Simulation summary

compound & symmetry & case & theory & remark & result & expt. \\
\hline
YCu4Zn2 & I4/mmm & +2.25% biaxial strain in the (001) plane & DFT (LDA) & - & density of states within about 0.2 eV of the Fermi level 0.448 states/eV per atom; energy relative to the unstrained cell 11.68 meV/atom; mean in-plane stress, positive in tension 5.875 GPa & - \\
FeAuF$_6$ & #148 & under biaxial strain of +1.6% in the (10$\bar{1}$0) plane & MACE-MPA-0 (machine-learned potential) & - & volume 14.9 Å³ per atom & - \\
Ge$_3$SiO$_8$ & #148 & - & DFT-HSE06 & doubtful: it includes the strain energy of another functional's geometry & energy of formation -1.67 eV per atom & - \\
ZrSnS$_2$Se$_2$ & #6 & - & rVV10 & - & shear modulus (Hill average) 14.07 GPa; Young's modulus (Hill average) 36.32 GPa; Poisson's ratio (Hill average) 0.290 & - \\
CuSn$_2$ & #225 & - & DFT-HSE06 & - & volume 22.5 Å³ per atom & - \\
PdSnSeS$_2$ & #12 & - & r²SCAN+rVV10 & - & energy of formation -0.45 eV per atom & - \\
NaLiLaYTe$_4$ & #10 & - & DFT-HSE06 & doubtful: it includes the strain energy of another functional's geometry & energy of mixing from Li2LaYTe4 and Na2LaYTe4 in the P2/m structure -1.148 meV/atom & - \\
Sr3Y2Ag2O5Se2 & I4/mmm & - & DFT-PBEsol & - & bulk modulus 83 GPa & - \\
VRuCo2 & P4/mmm & - & DFT-r2SCAN & - & density of states within about 0.4 eV of the Fermi level 0.917 states/eV per atom; highest zone-centre vibration of the computed cell 306.5 cm⁻¹ & - \\
Pb$_5$S$_2$Se$_2$Te & #160 & - & DFT-r2SCAN & doubtful & mean electron mass 0.16 electron masses & - \\
HgS & #136 & - & DFT-r2SCAN & - & volume 27.5 Å³ per atom & HgS (F-43m): volume = 25.05 Å³/atom (diffraction) \\
Ti$_2$WPd & #123 & - & DFT (LDA) & - & energy of formation -0.40 eV per atom & - \\
Pd$_6$In$_3$Tl$_2$Ga & #65 & - & HSE12s & - & volume 17.6 Å³ per atom & - \\
BaSrLuAsO$_6$ & #216 & - & DFT-PBEsol & doubtful & hole mass (harmonic mean over directions) 1.537 m_e & - \\
In$_2$Al$_2$NP$_3$ & #38 & under biaxial strain of -3% in the (001) plane & DFT-PBEsol & - & energy relative to the unstrained cell 12.65 meV/atom; mean in-plane stress, positive in tension -3.506 GPa & - \\
CdZnS2 & R3m & +1.5% shear strain between [0001] and [11-20] & DFT-HSE06 & - & theoretical smallest direct gap 2.379 eV; energy relative to the unstrained cell 0.324 meV/atom; shear stress 0.306 GPa & - \\